Simulation summary

HSE12s run on BaLaCu4 in P6/mmm finished: lowest zone-center optical phonon frequency (negative if imaginary) = 52.68 cm⁻¹
PET-OMat-S+D3(BJ) (machine-learned potential) run on MgBiSbF12 in P1, (001)-plane biaxial strain: +3%, cell clamped out of plane finished: lowest zone-center optical phonon frequency (negative if imaginary) = 60.84 cm⁻¹
rev-vdW-DF2 run on tungstenite (tungsten disulphide) in P63/mmc, external pressure of 2 GPa finished: lowest zone-center optical phonon frequency (negative if imaginary) = 32.41 cm⁻¹, mean phonon thermal conductivity κph at a temperature of 300 K = 124.0 W/(m K), κL perpendicular to c at 300 K = 182.7 W/(m K), c-axis component of the lattice thermal conductivity tensor at 300 K = 6.619 W/(m K), isotropic average of the lattice thermal conductivity tensor at 300 K in the absence of isotopic disorder = 174.0 W/(m K); vs experiment: WS2 (P63/mmc) at ambient pressure: thermal conductivity 53 W/(m K) (bilayer), thermal conductivity 124 W/(m K) (in the basal plane, 295 K), thermal conductivity 2.9 W/(m K) (along c, 295 K, frequency-domain thermoreflectance)
SevenNet-0 (machine-learned potential) run on VW2 in C2/m finished: lowest zone-center optical phonon frequency (negative if imaginary) = 83.35 cm⁻¹